crystal  symmetry  method  remark  result  expt.
HoPtF7  P21/c  HSE06  4f levels left out  calculated least direct gap 4.62 eV; calculated band gap with spin-orbit coupling 4.43 eV; calculated least direct gap with spin-orbit coupling 4.43 eV  -
hexagonal Gd(OH)3  -  HSE06  -  calculated least direct gap 5.45 eV  -
γ-Sr3WO6  -  HSE06  -  calculated least direct gap 4.60 eV; calculated band gap with spin-orbit coupling 4.53 eV; calculated least direct gap with spin-orbit coupling 4.56 eV  -
K2PuO4(O2)  C2/m  r²SCAN  -  calculated least direct gap 0.93 eV; calculated band gap with spin-orbit coupling 0.77 eV  -
Ag2AuNpCl8  P-1  r2SCAN+U  -  calculated least direct gap 0.74 eV; calculated band gap with spin-orbit coupling 0.61 eV  -
Ba2LaTaO6  P21/c  HSE06  -  calculated least direct gap 5.20 eV; calculated band gap with spin-orbit coupling 5.08 eV; calculated least direct gap with spin-orbit coupling 5.18 eV  -
C10H14N2O5  P1  HSE06  -  calculated least direct gap 4.44 eV; calculated band gap with spin-orbit coupling 4.44 eV  -
CmWN3  Ama2  HSE06  -  calculated least direct gap 2.44 eV; calculated band gap with spin-orbit coupling 2.19 eV  -
K2CaAs2O7  P21/c  HSE06  -  calculated least direct gap 5.76 eV; calculated band gap with spin-orbit coupling 5.77 eV  -
CaMn2As2  I4/mmm  HSE06  -  calculated least direct gap 1.30 eV  -
NaW2O5(AsO4)  P212121  HSE06  -  calculated least direct gap 3.24 eV; calculated band gap with spin-orbit coupling 3.23 eV; calculated least direct gap with spin-orbit coupling 3.23 eV  -
Sc2Se3  R-3m  HSE06  -  calculated least direct gap 2.72 eV; calculated band gap with spin-orbit coupling 2.01 eV  Sc2Se3 (Fddd): band gap = 2.13 eV
Rb3La3NpO8  R-3m  HSE06  -  calculated least direct gap 3.13 eV  -
Cs2KP  P63/mmc  HSE06  -  calculated least direct gap 1.02 eV; calculated band gap with spin-orbit coupling 0.81 eV  -
SrCu2(SeO3)2Cl2  P21  r²SCAN  -  calculated least direct gap 1.41 eV  -
C15H16N2O2  P-1  HSE06  -  calculated least direct gap 3.97 eV; calculated band gap with spin-orbit coupling 3.97 eV  -
VAsO4  Pnna  HSE06  -  calculated least direct gap 2.87 eV; calculated band gap with spin-orbit coupling 2.55 eV  -
Tl3TmBi2Se6  C2/m  HSE06  4f levels left out  calculated least direct gap 1.61 eV  -
FrAmBr6  R-3m  HSE06  -  calculated least direct gap 0.82 eV  -
monoclinic LaNbO4  -  GW (G0W0 from r2SCAN)  -  calculated least direct gap 5.90 eV; quasiparticle weight at valence top 0.76; quasiparticle weight at conduction bottom 0.81; calculated band gap with spin-orbit coupling 5.84 eV; calculated least direct gap with spin-orbit coupling 5.90 eV  optical gap = 4.35 eV (from a fit that allows for excitons, at an unstated temperature, by diffuse reflectance, on a powder)
Rb3AgPu2S6  C2/m  HSE06  -  calculated least direct gap 1.39 eV  -
Cs(NH3)2NH2  C2221  r2SCAN+rVV10  -  calculated least direct gap 2.63 eV  -
SrMg2H6  P4/mmm  HSE06  -  calculated least direct gap 3.78 eV; calculated band gap with spin-orbit coupling 3.76 eV  -
Ca2HfMoO6  P21/c  HSE06  -  calculated least direct gap 1.80 eV  -
FrCeSe2  R-3m  HSE06  -  calculated least direct gap 2.99 eV  -
K3AgMn2Br8  P-3m1  HSE06  -  calculated least direct gap 3.70 eV  -
Na2LiCrBr6  R3  HSE06  -  calculated least direct gap 3.39 eV  -
BaEr2NiO5  Immm  HSE06  4f levels left out  calculated least direct gap 4.12 eV  -
Cs2Rb3F5  C2/m  HSE06  -  calculated least direct gap 7.24 eV; calculated band gap with spin-orbit coupling 7.16 eV  -
K5AuF8  I-4  HSE06  -  calculated least direct gap 3.82 eV; calculated band gap with spin-orbit coupling 3.85 eV; calculated least direct gap with spin-orbit coupling 3.88 eV  -
BaGaAlSe4  P4/nbm  HSE06  -  calculated least direct gap 3.20 eV; calculated band gap with spin-orbit coupling 2.71 eV; calculated least direct gap with spin-orbit coupling 3.04 eV  -
EuCuScTe3  Cmcm  HSE06  -  calculated least direct gap 0.95 eV  -